Calculated properties

TaFePd$_{14}$ (space group P4/mmm), neutral Fe antisite on the Pd site (site 4 of 5), 32-atom simulation cell by HSE06 hybrid DFT → D(E) averaged from about 0.4 eV below to about 0.4 eV above E$_{F}$ 0.475 states/eV per atom, electron spin polarization in an energy window around E$_{F}$ -16.47 %, total magnetic moment per cell 12.55 μ_B, largest single-site spin moment (m$_{max}$) 3.817 μ_B
Rh$_{2}$Ni$_{3}$ (space group Immm), (001)-oriented surface, 6.4 Å slab by HSE12s → calculated band gap E$_{g}$ 0.00 eV
Sc$_{5}$Se$_{4}$S (space group I4/m), neutral missing Sc atom (next to 2 S and 4 Se), 30-atom supercell, referenced to the pure elements by r²SCAN+rVV10 → formation energy E$_{f}$ 0.92 eV
Ga$_{3}$AlN$_{2}$Sb$_{2}$ (space group P1), neutral Sb antisite on the Ga site (site 6 of 6), 32-atom supercell, referenced to the pure elements by SCAN+rVV10 (remark: doubtful: it includes the strain energy of another functional's geometry) → formation energy E$_{f}$ 1.89 eV
β-UCdO$_{4}$, neutral U antisite on the Cd site, 24-atom supercell, referenced to the pure elements by MACE-MPA-0 (machine-learned potential) → formation energy E$_{f}$ -5.71 eV
SnPSe$_{3}$ (space group Pc) by TM → calculated maximum gap around the Fermi energy 1.226 eV, calculated E$_{LUMO}$ − E$_{HOMO}$ 1.226 eV; vs experiment: band gap = 2.0 eV (77 K)
L12 TaRh3 (space group Pm-3m), Sb substituting for Ta, 1 in 8 by HSE06 hybrid DFT → D(E) averaged from about 0.4 eV below to about 0.4 eV above E$_{F}$ 0.383 states/eV per atom
Co$_{4}$Hf$_{2}$Si$_{3}$Ge (space group Amm2) by r2SCAN meta-GGA → D(E) averaged from about 0.4 eV below to about 0.4 eV above E$_{F}$ 0.505 states/eV per atom, ΔE$_{mix}$ vs. I4/mmm Co$_{2}$HfSi$_{2}$ and I4/mmm Co$_{2}$HfGe$_{2}$ 0.808 meV per atom
ScRhGa$_{5}$ (space group P4/mmm), Au atom occupying a Rh lattice site, 1/4 substitution by DFT (PBEsol) → D(E) averaged from about 0.4 eV below to about 0.4 eV above E$_{F}$ 0.320 states/eV per atom
TiPdNiSn (space group F$\bar{4}$3m), (110)-oriented surface, 4.4 Å slab by DFT (PBEsol) → vacuum work function 4.48 eV
Pd$_{3}$Ni (space group I4/mmm), (100)-oriented surface, 5.7 Å slab by vdW-DF-cx → vacuum work function 4.95 eV
AgNb$_{3}$O$_{8}$ (space group Cm), S atom occupying an O lattice site (site 7 of 8), with 6.25% sulfur by HSE06 hybrid DFT → calculated maximum gap around the Fermi energy 3.167 eV, calculated E$_{LUMO}$ − E$_{HOMO}$ 3.167 eV
ZnNbF$_{6}$ (space group R$\bar{3}$), neutral missing Nb atom, 32-atom simulation cell by r²SCAN+SOC → D(E) averaged from about 0.4 eV below to about 0.4 eV above E$_{F}$ 0.768 states/eV per atom
Y$_{2}$PtGa$_{2}$, (010) thin film, about 8 Å thick, orientation given in the ordered crystal's axes, with aluminum in place of the outermost gallium by DFT (PBEsol) → average distance from each atom to its closest neighbor 2.671 Å, thickness between the outermost atoms 6.758 Å, substituent–host nearest-neighbor distance in the film 2.468 Å
VTaC$_{2}$ (space group P3), Mo atom occupying a Ta lattice site (site 3 of 3), 1/9 substitution by DFT (PBEsol) → D(E) averaged from about 0.4 eV below to about 0.4 eV above E$_{F}$ 0.508 states/eV per atom
Ga$_{3}$AlP$_{3}$As (space group Pmm2), (100)-oriented surface, 9.7 Å slab by r2SCAN meta-GGA → ionisation energy 5.53 eV
GeSi5 (space group Cc), P substituting for Si (site 3 of 5), 1 in 60 by HSE06 hybrid DFT (remark: doubtful: the cells may differ in a second way, such as a distortion that only some of them made, so their differences needn't come from the stated change) → calculated maximum gap around the Fermi energy 1.051 eV
Hf3ZrSe6Te2 (space group Cm), sheet, 1 layer by HISS+SOC → ionisation energy 5.51 eV
Ti$_{7}$NbN$_{8}$ (space group R$\bar{3}$m), Bi atom occupying a Ti lattice site (site 1 of 4), with 14.3% bismuth by AM05 → D(E) averaged from about 0.4 eV below to about 0.4 eV above E$_{F}$ 0.375 states/eV per atom
Zn$_{7}$S$_{2}$Te$_{5}$ (space group R3m), neutral missing Zn atom (site 6 of 7), 42-atom simulation cell by r²SCAN+D3(BJ)-ATM (remark: doubtful) → total magnetic moment per cell 0.428 μ_B, largest single-site spin moment (m$_{max}$) 0.073 μ_B
SrMg$_{11}$Ni (space group C2/m), neutral missing Mg atom (next to 12 Mg, 1 Ni and 1 Sr), 52-atom simulation cell by r2SCAN meta-GGA → D(E) averaged from about 0.4 eV below to about 0.4 eV above E$_{F}$ 0.514 states/eV per atom
Li$_{2}$RaSiS$_{4}$ (space group I$\bar{4}$2m), neutral missing Ra atom, 32-atom supercell, referenced to the pure elements by DFT (PBEsol) (remark: doubtful) → formation energy E$_{f}$ 7.25 eV
Mg3Y3PdAuCu (space group P3), neutral Y vacancy, 27-atom cell by r2SCAN meta-GGA (remark: doubtful: the average over energy may be far from the value at the Fermi level itself, and can even change the other way) → D(E) averaged from about 0.4 eV below to about 0.4 eV above E$_{F}$ 0.709 states/eV per atom
CuZn$_{3}$Ga (space group Cmcm), (100)-oriented surface, 4.3 Å slab by DFT (PBEsol) → calculated band gap E$_{g}$ 0.00 eV